Q: What does PBEsol+DMFT give for TaNbGe (Pnma)?
A: The max. long-lived d moment (PM state) is 0.072 μ_B, the instantaneous d-shell moment (maximum over sites) is 1.715 μ_B and the quasi-particle mass in units of the bare band mass is 1.063.

Q: What does optB88-vdW give for a neutral missing Sn atom (9-fold site) in LaRhSn₃ (I4mm, no. 107) (25-atom cell, μi = μi(pure element)) (remark: doubtful: it includes the strain energy of another functional's geometry)?
A: The ΔEf is 0.9 eV.

Q: What does WC give for the (1 0 0) SrCuRhSb₂ surface (P4/nmm, no. 129) (6.8-Å-thick slab)?
A: The DOS near EF (about ±0.2 eV) is 0.509 states/eV per atom.

Q: What does r²SCAN give for the (0 1 0) NiSn₂ surface (Pnma, no. 62) (6.0-Å-thick slab) (remark: doubtful)?
A: The DOS near EF (about ±0.2 eV) is 0.645 states/eV per atom.

Task: estimate the LDA result for a neutral Sn-on-Ge antisite (site 10 of 10) in SnGe5 (Cm) (36-atom cell).
Answer: calculated E_LUMO − E_HOMO 0.000 eV

Q: What does PBEsol give for a neutral Pd vacancy (14-fold site) in YPd8Cu4 (C2/m) (26-atom cell, from the pure elements)?
A: The ΔEf is 1.6 eV.

Task: estimate the PET-MAD-S 1.6 (machine-learned potential) result for the (101) surface of Ta4NbW5 (P4/mmm) (9.4 Å film).
Answer: surface energy γ 3.5 J m-2

Task: estimate the HISS+SOC result for the (0 1 0) CdZn₄S₃Te₂ surface (Imm2, no. 44) (8.1-Å-thick slab).
Answer: valence band maximum below the vacuum level 5.6 eV

Q: What does PBEsol+DMFT give for Cu substituting for Sn in ilmenite-type ZnSnO3 (R-3) (1 in 8)?
A: The max. long-lived d moment (PM state) is 0.452 μ_B and the instantaneous d-shell moment (maximum over sites) is 0.975 μ_B.

Q: What does r²SCAN give for RuRhTe₄ (P2₁/c, no. 14)?
A: The mean atomic volume is 23 Å³/atom.

Q: What does r2SCAN+D3(BJ) give for the (1 1 1) Mg₂Rh₆C surface (Fm3̄m, no. 225) (4.5-Å-thick slab)?
A: The DOS near EF (about ±0.2 eV) is 1.182 states/eV per atom.

Q: What does PBEsol give for the (0 0 1) Gd₂SCl₄ surface (C2/c, no. 15) (3.4-Å-thick slab)?
A: The conduction band minimum below the vacuum level is 4.5 eV.

Task: estimate the r²SCAN result for a neutral O interstitial in Rh₅PtNi₂ (I4/mmm, no. 139) (32-atom supercell).
Answer: largest displacement of a host atom 0.170 Å

Q: What does r2SCAN+rVV10 give for the (1 0 0) YMnFeGe₂ surface (I4̄m2, no. 119) (5.8-Å-thick slab)?
A: The total magnetic moment per atom is 1.2 μB per atom.

Q: What does optPBE-vdW give for a neutral missing Ga atom (site 2 of 3) in La₂PtZn₃Ga₄ (P4̄m2, no. 115) (40-atom cell, μi = μi(pure element)) (remark: doubtful: it includes the strain energy of another functional's geometry)?
A: The ΔEf is 1.2 eV.

Task: estimate the PET-OMat-S (machine-learned potential) result for Pt₃Sn₄ (C2/m, no. 12) (remark: without LO-TO splitting).
Answer: ω_max(Γ) 189 cm^-1

Q: What does HSE06 give for a (100) slab of YRh₂Ga₂ (ca. 8 Å thick, in the ordered crystal's own setting, outermost Ga sites occupied by Al)?
A: The calculated energy gap is 0.0 eV.

Task: estimate the PBEsol result for a neutral missing Mg atom (next to 10 Mg and 2 Sn) in Mg₁₄NiSn (P6̄m2, no. 187) (32-atom supercell).
Answer: mean radial displacement of the defect's first coordination shell (positive outward) -0.038 Å and largest displacement of a host atom 0.131 Å

Q: What does N12 give for a (0001) slab of Fe₂Co₃ (slab thickness ca. 8 Å, Miller indices {111} in the underlying cubic lattice, Ni substitution at the outermost Co positions)?
A: The DOS near EF (about ±0.2 eV) is 0.906 states/eV per atom, the spin polarization around the Fermi energy is -76.08 % and the max. atomic spin moment ms is 2.686 μ_B.

Task: estimate the HSE06 result for Ti₄CuZn (P4/mmm, no. 123).
Answer: DOS near EF (about ±0.2 eV) 0.477 states/eV per atom

Task: estimate the r2SCAN+rVV10 result for the (1 0 0) Ni₇Ge₂Si surface (I4/mmm, no. 139) (7.2-Å-thick slab) (remark: doubtful: it includes the strain energy of another functional's geometry).
Answer: surface energy γ 1.9 J m-2

Q: What does HSE06 give for BeAg₂SnTe₄ (I4̄, no. 82)?
A: The calculated energy gap is 1.2 eV.

Task: estimate the BEEF-vdW result for a neutral Au interstitial in Sr3Au4Al2 (C2/m) (27-atom cell).
Answer: DOS near EF (about ±0.4 eV) 0.507 states/eV per atom

Task: estimate the HSEsol result for the (1 0 0) CaNiPN surface (P4/nmm, no. 129) (10.9-Å-thick slab).
Answer: DOS near EF (about ±0.2 eV) 0.258 states/eV per atom

Q: What does HSE06 give for a neutral missing Ta atom (next to 12 Cr, 3 Ga and 1 Ta) in Ta₃Cr₈Ga (P3m1, no. 156) (36-atom supercell)?
A: The DOS near EF (about ±0.4 eV) is 0.602 states/eV per atom.

Q: What does PBEsol give for a substitutional Cr impurity at the Mo site in Nb₂MoSi₂ (P4/mbm, no. 127) (1 out of 6)?
A: The substitution energy is 0.5 eV.

Task: estimate the PBEsol result for a substitutional Zn impurity at the Fe site in Zr₃Fe (P4/mmm, no. 123) (1 out of 8).
Answer: unit-cell parameter a 3.203 Å, lattice constant c 7.352 Å, average distance from the impurity site to the 8 nearest atoms 2.797 Å and change in average atomic volume 1.017 %

Q: What does HSE06 give for a (001) slab of NiAu (around 14 angstroms thick, outermost gold swapped out for palladium)?
A: The calculated energy gap is 0.0 eV.

Task: estimate the rVV10 result for a sheet of MgMoO4 (C2/c) (2 layers).
Answer: calculated Eg^dir 2.882 eV
When bulk MgMoO4 (C2/m) is measured, the band gap is 4.97 eV (single crystal, optical absorption edge).

Task: estimate the r²SCAN result for a substitutional Sn impurity at the In site in Ba₂SrIn (P4/mmm, no. 123) (25% Sn-doped) (remark: doubtful: the k-mesh, or the interpolation on it, may be too coarse).
Answer: unit-cell parameter a 4.329 Å, lattice constant c 10.73 Å and change in average atomic volume -0.229 %

Q: What does HISS+SOC give for a (110) slab of KNa₂Sb (around 8 angstroms thick, outermost sodium swapped out for indium)?
A: The calculated energy gap is 0.0 eV.

Q: What does HISS+SOC give for the (1 0 0) Cs₂CdGeTe₄ surface (I4̄2m, no. 121) (4.5-Å-thick slab)?
A: The calculated Eg^dir is 2.370 eV.